| Compound | Symmetry | System | Functional | Remark | Result | experimental value |
|---|---|---|---|---|---|---|
| Pt3Be2 | P-3m1 | (0001) surface plane | RPBE | on (0001), next to Be and Pt | activation barrier Ea for O2(ads) dissociation calculated with the RPBE functional 0.066 eV; final-state energy EFS for O2 dissociation (adjacent fragments, RPBE) -2.10 eV; O2 dissociation TS energy (RPBE) -0.99 eV | - |
| K2MoO4 | C2/m | - | G0W0 with the Bethe-Salpeter equation (from r2SCAN) | - | G0W0-BSE energy of the first direct exciton 4.63 eV; theoretical binding energy of the exciton associated with the optical gap 3.00 eV | - |
| K2HoF5 | Pnma | - | G₀W₀@r2SCAN | 4f levels left out | theoretical G₀W₀ quasiparticle band gap 11.62 eV | - |
| B2 CoAl | Pm-3m | - | r²SCAN | - | B0 177 GPa | bulk modulus 162 GPa |
| SrCa2CdO4 | Cmmm | - | HSE | - | theoretical smallest valence-to-conduction band separation at the same k-point 4.65 eV; theoretical energy gap including spin-orbit interaction 4.09 eV | - |
| YSbSe3 | Pnma | - | r²SCAN | - | V/N 27 Å^3/atom | - |
| Ca3PbTi4O12 | Pm | neutral Ti monovacancy | r²SCAN | - | total magnetic moment change ΔM upon vacancy formation 0.00 μB | - |
| Tl2Cu2S3 | Pnma | - | HSE | - | theoretical bandgap energy 0.8 eV | - |
| V72SnGe23N24 | Fmm2 | - | r²SCAN | - | heat of formation -0.8 eV atom⁻¹ | - |
| Ni3IrSi4 | Pm | - | r²SCAN | - | net magnetization 0.0 μB/atom | - |
| GaAl2Te3 | C2/m | - | r²SCAN | - | mass density 4.27 g/cc; decomposition energy (negative if stable) -1 meV/atom; atomization energy per atom 3.28 eV atom⁻¹ | - |
| Y5ZrN6 | C2/m | S in an interstitial position | r²SCAN | with one N atom pushed out of its site | relaxation volume of one S interstitial 22.3 Å3 | - |
| epsilon1-Cu3Ge | Pmmn | - | r²SCAN | 44% if the elements aren't told apart | fractional area of the dominant set of symmetry-equivalent faces on the Wulff polyhedron 28 % | - |
| GaNbO4 | C2/m | Co dopant on a Ga site | r2SCAN, against HSE06's band edges | - | donor transition level below the conduction band minimum 3.47 eV; acceptor transition level relative to the valence band maximum 3.13 eV; min(ET − EV, EC − ET) for the deepest defect level 1.99 eV | - |
| Sr2Mg16In | R3m | H in an interstitial position | r²SCAN | - | Eb of one added H atom 0.13 eV; relaxation volume of one H interstitial -0.4 Å3; difference in total cell magnetic moment (with minus without one interstitial H atom) 0.00 μB | - |
| Rb2Mo3O10 | C2/c | (1 1 0) surface plane | r²SCAN | - | surface energy σ 0.2 J/m² | - |
| BaSn2Cl6 | C2/m | - | HSE06+D3 | - | V/N 30 Å^3/atom | - |
| Ta5Ga2C3 | R-3m | (0001) surface plane | r²SCAN | on the Ta side of (0001), with the saddle 0.42 eV below the gas | r2SCAN activation energy for H2O dissociation from the gas phase 0.00 eV | - |
| KNaGeO3 | Pna2_1 | - | the Bethe-Salpeter equation (on r2SCAN's bands) | - | Bethe-Salpeter binding energy Eb of the first singlet exciton 0.971 eV; energy offset ΔE of the lowest optically bright exciton from the lowest singlet state 0.000 meV; energy spacing from the lowest singlet exciton (S1) to the first nondark one 0.000 meV; first bright exciton's total oscillator strength 0.27 per nm³; oscillator strength of the first bright exciton along its strongest polarization direction 0.8 per nm³; singlet–triplet energy gap ΔEST 305.6 meV | - |
| beta-Ga2O3 | C2/m | Cr on Ga's site | r2SCAN, against HSE06's band edges | - | donor transition level below the conduction band minimum 2.51 eV; defect emission peak energy 1.68 eV; classical energy barrier to non-radiative capture at the defect 0.86 eV | - |
| Sc4BSe3 | Cmmm | - | r²SCAN | - | net magnetization 0.0 μB/atom | - |
| TiSn4O10 | P-42_1m | - | HSE | - | V/N 12 Å^3/atom | - |
| shortite Na2Ca2(CO3)3 | - | (1 1 1) surface plane | r2SCAN+rVV10 | - | surface energy σ 0.7 J/m² | - |
| LaGa2Al2 | I4/mmm | - | r²SCAN | - | B0 78 GPa | - |
| ZnWO4 | P2/c | - | r2SCAN+rVV10 | - | mass density 8.00 g/cc; decomposition energy (negative if stable) -74 meV/atom; atomization energy per atom 5.76 eV atom⁻¹ | density 7.872 g/cm³ (sanmartinite, X-ray density) |
| Ba3SrTi4O12 | I4mm | - | r2SCAN+rVV10 | - | energy separation to the next conduction band at the CBM 0.30 eV; smallest separation ΔE_min to the next band for near-edge hole states 0.10 eV; mh* along the lightest direction 1.04 m0; energy separation between the VBM and the opposite-spin valence band edge 0.00 eV; VB1–VB2 splitting at the VBM 0.18 eV | - |
| ordered Ge0.25Si0.75 | P-4m2 | - | HSE | - | theoretical smallest valence-to-conduction band separation at the same k-point 1.20 eV | - |
| Gd2Pt2Cd | P4/mbm | - | r²SCAN | - | heat of formation -1.1 eV atom⁻¹ | - |
| dolomite CaMg(CO3)2 | R-3 | - | r2SCAN+rVV10 | - | modulus of rigidity (G) 49 GPa; tensile modulus 127 GPa | shear modulus 45 GPa (dolomite), Young's modulus 116.6 GPa (dolomite) |
| Na32Mn7SnO32 | P1 | - | r2SCAN+U | the magnetic order is undecided | net magnetization 0.3 μB/atom | - |
| MnP-type IrSi | Pnma | dilute Se solute | r²SCAN | - | Si-site substitutional solution enthalpy of Se 0.94 eV; enthalpy of solution of Se substituting for Si at the solubility limit 1.42 eV; misfit volume of substitutional selenium on the silicon sublattice 4.6 Å3; binding energy E_bind of the Se–vacancy pair (Se on the Si sublattice) 0.60 eV | - |
| Nb4AlC2 | Cmcm | - | r²SCAN | - | equilibrium crystal shape (ECS) elongation 1.01; particle flatness (Wulff model) 1.06; fractional area of the dominant set of symmetry-equivalent faces on the Wulff polyhedron 41 %; mean surface energy of the equilibrium morphology 2.39 J/m²; formation energy of a 5 nm nanoparticle -0.278 eV atom⁻¹; sphericity of the Wulff shape 0.92 | - |